Computed values

compound & symmetry & system & theory & remark & result & experimental value \\
\hline
GaAl$_2$As$_3$ & P3m1 & - & WC & - & calculated smallest direct gap 1.058 eV & - \\
La4AsPTe2 & Pmm2 & -3% biaxial strain in the (001) plane, other dimensions held & optB86b-vdW & - & density of states within about 0.2 eV of the Fermi level 0.350 states/eV per atom & - \\
Ni$_2$RhAl$_3$ & P3m1 & - & r2SCAN+rVV10 & - & density of states within about 0.2 eV of the Fermi level 0.532 states/eV per atom & - \\
TaWMo$_4$CuIr & Pmm2 & - & MACE-MPA-0 (machine-learned potential) & - & shear modulus (Hill average) 87.44 GPa; Young's modulus (Hill average) 236.8 GPa; Poisson's ratio (Hill average) 0.354; longitudinal speed of sound in a polycrystal 5.361 km/s; transverse speed of sound in a polycrystal 2.549 km/s; elastic Debye temperature 342.4 K & - \\
K2PbTa2O7 & I4/mmm & - & DFT (PBEsol) & - & mean electron effective mass 0.45 electron masses & - \\
C$_{14}$H$_{12}$O$_8$S$_4$ & P$\bar{1}$ & - & HSE06+D3(BJ) & - & calculated smallest direct gap 1.607 eV; hole mass (harmonic mean over directions) 2.123 m_e & - \\
Hf$_2$WC$_2$N & Imm2 & - & r2SCAN+SOC & - & calculated band gap 0.00 eV & - \\
Sr$_3$V$_2$Se$_7$ & I4/mmm & at p = 1.5 GPa & DFT (PBEsol) & - & net magnetic moment 0.18 μB per atom & - \\
Ni$_2$AgS$_4$ & P2/m & biaxially strained by -2.4% in the (001) plane, cell otherwise fixed & DFT (r2SCAN) & - & density of states within about 0.4 eV of the Fermi level 0.341 states/eV per atom; mean in-plane stress, positive in tension -5.290 GPa & - \\
BaGe$_7$P$_{10}$ & P1 & - & DFT (PBEsol) & - & mean electron effective mass 0.37 electron masses & - \\
Sc6NiZn5 & Immm & - & DFT (PBEsol) & - & density of states within about 0.4 eV of the Fermi level 0.803 states/eV per atom & - \\
VPt2Al4 & R-3m & +1% uniaxial strain along [1-100] & DFT (PBEsol) & not the ground state & lattice constant c 20.46 Å; density 8.473 g/cm³; mean distance to the nearest neighbour 2.546 Å; shortest distance from Pt to its first shell of neighbours 2.527 Å; longest distance from Pt to its first shell of neighbours 2.980 Å; mean transverse strain -0.268 % & - \\
MoPd$_7$ & I4/mmm & biaxially strained by -2.25% in the (100) plane, cell otherwise fixed & hybrid DFT (HSE06) & - & calculated band gap 0.00 eV & - \\
Cr$_2$Al & P$\bar{3}$m1 & magnetic ordering: 120° spiral & DFT (PBEsol) & - & volume 12.0 Å³ per atom & - \\
Sr$_2$ZrPtO$_6$ & I4/m & - & DFT (r2SCAN) & - & formation energy -2.72 eV per atom & - \\
Co$_3$Si & Pm$\bar{3}$m & opposite spins on successive (111) layers & MS1 & - & volume 10.7 Å³ per atom & - \\
InGa$_2$BAs$_4$ & R3m & - & mBEEF & - & density of states within about 0.2 eV of the Fermi level 0.031 states/eV per atom & - \\
PdCu$_2$ & C2/m & at p = 16 GPa & DFT (r2SCAN) & - & volume 11.7 Å³ per atom & - \\
Y$_3$Ni$_4$Pb$_4$ & Immm & - & hybrid DFT (HSE06) & - & density of states within about 0.4 eV of the Fermi level 0.449 states/eV per atom & - \\
TiMo$_3$Al$_8$ & Pm & - & PET-MAD-S 1.6 (machine-learned potential) & - & volume 15.7 Å³ per atom & - \\
Fe$_7$Pt & I4/mmm & - & DFT-LDA & - & volume 11.2 Å³ per atom & - \\
NaMgBiI6 & P312 & - & hybrid DFT (HSE06) & doubtful & mean electron effective mass 0.87 electron masses & - \\
Nb$_2$VNi & Ama2 & -1.6% strain applied along the [010] axis & hybrid DFT (HSE06) & - & volume 14.8 Å³ per atom & - \\
FeGe$_2$SeTe$_2$ & C2/m & - & MACE-MPA-0 (machine-learned potential) & without LO-TO splitting & highest zone-center phonon frequency 178 cm⁻¹ & - \\
Ga$_3$PAs$_2$ & I$\bar{4}$m2 & - & hybrid DFT (HSE06) & - & calculated smallest direct gap 1.812 eV & - \\
U$_2$OsC$_2$ & I4/mmm & biaxially strained by +3.6% in the (001) plane, cell otherwise fixed & DFT (r2SCAN) & doubtful & lowest optical phonon at the zone centre (negative if imaginary) 79.51 cm⁻¹ & - \\
rhombohedral MnAgF₆ & R-3 & keeping the ReAgF₆ lattice & hybrid DFT (HSE06) & - & largest spin moment on one atom 2.928 μB & - \\
Mn$_6$Si & R$\bar{3}$m & - & r2SCAN+rVV10 & doubtful: the run may have ended in a false, metastable or unconverged electronic or spin state & net magnetic moment 3.11 μB per atom & - \\
CaLa$_2$RhO$_6$ & R$\bar{3}$ & -0.75% isotropic strain within the (0001) plane & PBEsol+DMFT & - & largest lasting moment of a d shell in the paramagnet 0.809 μB; largest instantaneous moment of a d shell 1.403 μB & - \\
CaCu$_2$Sn$_2$ & C2/m & - & DFT (PBEsol) & - & elastic Debye temperature 265.7 K & - \\
YTaN$_2$O & Pmc2$_1$ & at p = 20 GPa & hybrid DFT (HSE06) & - & calculated smallest direct gap 2.363 eV; hole mass (harmonic mean over directions) 0.625 m_e & YTaN2O (alloy, Pnma) at ambient pressure: band gap 2.1 eV (diffuse reflectance) \\
ordered W$_{0.75}$Mo$_{0.25}$O$_3$ & Pmmm & -1.6% isotropic strain within the (010) plane & DFT (r2SCAN) & - & volume 13.5 Å³ per atom & - \\